| Formula | Space group | Case | Functional | Remark | Result | observed |
|---|---|---|---|---|---|---|
| CsAgBr2 | Cmcm | - | HSE06 hybrid DFT | - | calculated Eg (direct) 3.73 eV | - |
| InSb | Pnnm | - | r²SCAN+rVV10 | - | atomic volume 33.6 Å³ per atom | InSb (F-43m): volume 34.12 Å³/atom (diffraction) |
| MnGeS3 | P-1 | - | r²SCAN+rVV10 | - | formation enthalpy -0.64 eV atom⁻¹ | - |
| AgLiAt2 | P-421m | - | r2SCAN meta-GGA | - | calculated density 6.93 g cm⁻³; E_compound − E_competing phases 42 meV atom⁻¹ | - |
| SnAlInO4 | Pc | - | r2SCAN meta-GGA | - | magnetic moment 0.00 μ_B/atom | - |
| In4Sb3 | R3m | - | r²SCAN+rVV10 | - | formation enthalpy -0.10 eV atom⁻¹ | - |
| LiGaO2 | Pna21 | - | r2SCAN meta-GGA | - | calculated Eg (direct) 3.97 eV | band gap 5.6 eV (orthorhombic) |
| PbCsH3 | Pm-3m | - | r²SCAN+rVV10 | - | calculated density 5.85 g cm⁻³; E_compound − E_competing phases 171 meV atom⁻¹; E_coh per atom 2.17 eV atom⁻¹; N(EF) 0.01 per eV per atom | - |
| Al2ZnSe4 | C2/m | - | r2SCAN meta-GGA | - | atomic volume 21.4 Å³ per atom | Al2ZnSe4 (I-4): volume 23.58 Å³/atom (diffraction) |
| CuNiSc2 | Amm2 | - | r2SCAN meta-GGA | - | B0 95 GPa | - |
| MoMn2GeC | Cmcm | - | r2SCAN meta-GGA | - | magnetic moment 0.00 μ_B/atom | - |
| Ti3InN3 | P4/mmm | no spin | r2SCAN meta-GGA | - | calculated density 5.50 g cm⁻³; E_coh per atom 5.86 eV atom⁻¹; N(EF) 0.369 per eV per atom | - |
| Zr2OSe3 | R-3m | element: O | PET-MAD, harmonic, on a structure that the potential relaxed and DFT didn't | - | lowest zone-center optical phonon frequency (MLIP, imaginary shown as negative) 13 1/cm; highest Γ-point phonon frequency without LO-TO splitting (machine-learning potential) 563 1/cm; phonon ω_min over cell-doubling q (ML potential, < 0 if imaginary) 7 1/cm; imaginary soft-mode frequency from an ML potential (most negative value, 0 if none) 0 1/cm; highest phonon wavenumber calculated with a machine-learning force field 563 1/cm; mean phonon frequency ⟨ω⟩ (MLIP) 192 1/cm | - |
| Ga5Cu3P2Se6 | I-43m | light: 638, lifetime: 1, gap: HSE06, bands: semilocal | HSE06, with r²SCAN's spin-orbit correction | - | calculated absorber band gap in the cell 1.44 eV | - |
| Ir2MnB | R3m | - | r2SCAN meta-GGA | - | noncollinear (NCL) energy gain ΔE vs. the lowest collinear (CL) state 0.0 meV per magnetic atom; energy gain of noncollinear order at fixed geometry 0.0 meV per magnetic atom; stabilisation energy of non-coplanar magnetic order with respect to the lowest-energy planar or collinear order 0.0 meV per magnetic atom; E(trial's own order) − E(lowest order found, collinear or not) 0.0 meV per magnetic atom; net moment per magnetic atom from an unconstrained noncollinear calculation 0.00 μB; magnetisation μ₀M with spins free to rotate 0.00 T | - |
| ZrTiVO6 | P21/c | - | r²SCAN+U | the magnetic order is undecided | maximum local magnetic moment 0.78 μB; saturation magnetisation μ_0M_s 0.11 T; min(E_non-FM) − EFM 0.0 meV per magnetic atom | - |
| Zr3CoS6 | Cm | - | r2SCAN meta-GGA | the magnetic order is undecided | magnetic moment 0.10 μ_B/atom | - |
| AlB2-type ZrB2 | - | - | r2SCAN meta-GGA | - | critical shear strain γc at peak stress 30 %; theoretical shear strength of the (001) planes in the a direction 42.3 GPa | - |
| NbMnAuSnSi | C2/m | - | r2SCAN meta-GGA | the magnetic order is undecided | magnetic moment 0.46 μ_B/atom | - |
| Zr3AlN5 | C2/m | - | r2SCAN meta-GGA | - | calculated band-gap energy 1.06 eV | - |
| Nb2SeS2 | P21/m | - | r²SCAN+rVV10 | - | calculated density 5.89 g cm⁻³; E_compound − E_competing phases 73 meV atom⁻¹; E_coh per atom 5.66 eV atom⁻¹; N(EF) 0.43 per eV per atom | - |
| Sr5PtC2S2 | Cm | - | r2SCAN meta-GGA | - | atomic volume 28.3 Å³ per atom | - |
| MnHBO4 | Cc | - | a learned potential, on a structure that the potential relaxed and DFT didn't | - | volume of the MLFF-optimized structure without DFT optimization 7.64 Å³ per atom; MLFF formation energy E_form of the MLFF-optimised structure without DFT re-optimisation -1.867 eV atom⁻¹; machine-learned force field energy above the hull of competing phases (MLFF-optimised geometry, not optimised by DFT) 131 meV atom⁻¹ | - |
| Nb2CoN3 | P63/mcm | - | r2SCAN meta-GGA | - | calculated density 7.78 g cm⁻³; E_compound − E_competing phases 94 meV atom⁻¹; E_coh per atom 6.18 eV atom⁻¹; N(EF) 0.32 per eV per atom | - |
| Mo2YCsO8 | P2/c | - | r²SCAN+rVV10 | - | modulus of rigidity (G) 16.3 GPa; elastic modulus (E) 43.7 GPa | - |
| Fe3N | P4mm | - | r2SCAN meta-GGA | - | formation enthalpy 0.32 eV atom⁻¹ | - |
| La3O4 | R-3m | - | r2SCAN meta-GGA | the magnetic order is undecided | magnetic moment 0.14 μ_B/atom | - |
| Ti3Li2K2Te6 | R-3m | double counting: fixed, bands: r2scan, kelvin: 600 | r²SCAN+DMFT at 600 K with a fixed double counting, paramagnetic | - | Eg (DMFT, paramagnetic) 0.0 eV; largest long-lived local moment along one axis in paramagnetic DMFT 1.55 μB; largest unscreened (instantaneous) local moment along one axis within DMFT 1.92 μB | - |
| NbLiRb2O4 | Cmc21 | - | r2SCAN meta-GGA | - | calculated density 3.75 g cm⁻³; E_compound − E_competing phases 8 meV atom⁻¹; E_coh per atom 5.04 eV atom⁻¹ | - |
| Ag4MnO3S | P1 | - | r²SCAN+rVV10 | the magnetic order is undecided | magnetic moment 0.03 μ_B/atom | - |
| gamma-Ca2SiO4 | Pnma | (011) face | r2SCAN meta-GGA | - | γ_surf 1.22 J m-2 | - |
| MgMoF8 | P-1 | - | r²SCAN+rVV10 | - | formation enthalpy -3.02 eV atom⁻¹ | - |